First-principles data

Task: estimate the PBEsol result for tetragonal GeMoSi₃W (P4mm, no. 99).
Answer: atomic volume 14 A^3/atom

Task: estimate the PBEsol result for the (11-20) surface of In2NAs (P3m1) (5.8 Å film).
Answer: CBM depth below vacuum 4.6 eV

Task: estimate the PBEsol0 result for a neutral chlorine-site vacancy (V_Cl) in a sheet of Cl₂Cu₂P₂W (28-atom cell) (remark: doubtful).
Answer: IP 5.6 eV

Task: estimate the PBEsol result for iron incorporated on the manganese sublattice (Fe_Mn) in hexagonal manganese diboride (P6/mmm, no. 191) (1 in 8).
Answer: mean density of states in a window of roughly ±0.4 eV centred on EF 0.325 states/eV per atom, spin polarization near EF 15.66 %, total magnetic moment per cell 0.768 Bohr magnetons and maximum atom-resolved spin moment 2.202 Bohr magnetons

Q: What does MACE-MPA-0+D3(BJ) (machine-learned potential) give for trigonal CdMg₃O₈Zn₄ (P3m1, no. 156)?
A: The θD from elastic constants is 397.1 K.

Q: What does MACE-MPA-0+D3(BJ) (machine-learned potential) give for a two-dimensional (2D) nanosheet of rhombohedral magnesium indium selenide (R-3m, no. 166) (1 layer)?
A: The cleavage energy is 0.3 J m⁻².

Q: What does vdW-DF-C09 give for rhombohedral ordered In₀.₅Ga₀.₅Se (R3m, no. 160)?
A: The calculated largest eigenvalue gap in the neighborhood of the Fermi level is 0.443 eV and the calculated highest occupied to lowest unoccupied eigenvalue gap is 0.443 eV.

Task: estimate the PBEsol result for the (001) surface of orthorhombic Mo₂W (Fmmm, no. 69) (6.7 Å film).
Answer: work function Φ 4.8 eV

Q: What does PET-OMAD-S (machine-learned potential) give for boron incorporated on the carbon sublattice (B_C) (site 2 of 2) in rhombohedral C₃NZr₄ (R-3m, no. 166) (1 in 12)?
A: The substitution energy is 1.3 eV.

Q: What does PBE+D3(BJ) give for a two-dimensional (2D) nanosheet of hexagonal niobium dioxide (P6₃/mmc, no. 194) (1 layer)?
A: The average nearest-neighbor distance ⟨dNN⟩ is 2.078 Å, the out-of-plane distance between the outermost atoms is 2.357 Å and the unit-cell edge length a is 2.965 Å.

Task: estimate the PBEsol result for antimony incorporated on the selenium sublattice (Sb_Se) in monoclinic GeSSe (Cc, no. 9) (12.5% Sb).
Answer: unit-cell edge length a 7.894 Å, lattice parameter b 7.911 Å, cell length c 6.081 Å, mean dopant-site bond length (CN = 2) 2.652 Å and relative variation of the volume per atom -0.589 %

Q: What does PBEsol give for monoclinic HfMoN₅Ti₂Zr (Cm, no. 8)?
A: The ΔHf is -1.6 eV per atom.

Q: What does RPBE give for the (11-20) surface of rhombohedral ordered PbSe₀.₅Te₀.₅ (R-3m, no. 166) (9.0 Å film)?
A: The CBM depth below vacuum is 3.6 eV.

Task: estimate the PBE result for rhombohedral CuFeHf₂O₆ (R3, no. 146).
Answer: unit-cell edge length a 5.390 Å and cell length c 14.27 Å

Q: What does PBEsol give for a neutral titanium-site vacancy (V_Ti) in trigonal C₂Nb₂TaTi (P3m1, no. 156) (24-atom cell)?
A: The mean radial shift ⟨Δr⟩ of the defect's first neighbours (negative if inward) is 0.080 Å and the max. displacement of host atoms is 0.080 Å.

Q: What does PBEsol give for the (11-20) surface of rhombohedral ordered PbS₀.₈Se₀.₂ (R-3m, no. 166) (4.2 Å film)?
A: The average nearest-neighbor distance ⟨dNN⟩ is 2.705 Å, the separation of the film's two opposite outermost atomic planes is 2.051 Å and the smallest interatomic separation is 2.689 Å.

As measured, CoMnSi (Pnma) has a volume of 12.34 Å³/atom (diffraction).
Q: What does LDA give for orthorhombic CoMnSi (Pnma, no. 62)?
A: The atomic volume is 11 A^3/atom.

Q: What does BLYP give for orthorhombic B₂FeNi (Pmn2₁, no. 31)?
A: The calculated band-gap energy is 0.0 eV.

Task: estimate the PBEsol result for the (11-20) surface of rhombohedral ordered Ga₀.₅Al₀.₅P (R3m, no. 160) (9.6 Å film).
Answer: surface energy γ 0.9 J m⁻²

Q: What does PBEsol give for the (100) surface of orthorhombic ordered Ta₀.₅Nb₀.₅N (Imm2, no. 44) (7.3 Å film)?
A: The average nearest-neighbor distance ⟨dNN⟩ is 2.130 Å, the separation of the film's two opposite outermost atomic planes is 5.718 Å and the smallest interatomic separation is 2.038 Å.

Q: What does PBEsol give for the (11-20) surface of trigonal BaHSiTl (P3m1, no. 156) (6.8 Å film)?
A: The surface energy γ is 0.7 J m⁻².

Q: What does PET-MAD-S 1.6 (machine-learned potential) give for rhombohedral AuP₂Tl (R3m, no. 160)?
A: The atomic volume is 24 A^3/atom.

Q: What does PET-OMat-S (machine-learned potential) give for monoclinic AsNi₂PS₂ (P2₁, no. 4)?
A: The ΔHf is -0.4 eV per atom.

Task: estimate the r²SCAN result for a substitutional barium dopant (Ba_Ag) in silver (12.5% Ba).
Answer: unit-cell edge length a 4.340 Å, mean dopant-site bond length (CN = 12) 3.069 Å and relative variation of the volume per atom 18.05 %